DFT results

With DFT (PBEsol), we obtain for CrFe3Ir4 in I4/mmm, No. 139 (remark: doubtful) a volume of 12.6 Å³/atom.

With SevenNet-0 (machine-learned potential), we obtain for Al4Au3CuLa2 in P-4m2, No. 115 a volume of 20.5 Å³/atom.

Calculations on AlB2-type B2V with r2SCAN+D3(BJ)-ATM yield a volume of 7.7 Å³/atom. Experiment gives it a volume of 7.93 Å³/atom (295 K, diffraction).

Calculations on PtSnS in Pca21 with hybrid DFT (HSE06) yield a volume of 19.2 Å³/atom.

With DFT (r2SCAN), we obtain for Ge4HfPd2Ti in P4mm, No. 99 a volume of 16.4 Å³/atom.

Calculations on CuInSeSnTe3 in P1, No. 1 with hybrid DFT (HSE06) yield a volume of 31.8 Å³/atom.

Calculations on GaInK2Te4 in I-4, No. 82 with DFT (PBEsol) yield a volume of 37.0 Å³/atom.

With DFT (PBEsol), we obtain for AuTa4 in Fmmm, No. 69 a volume of 17.5 Å³/atom.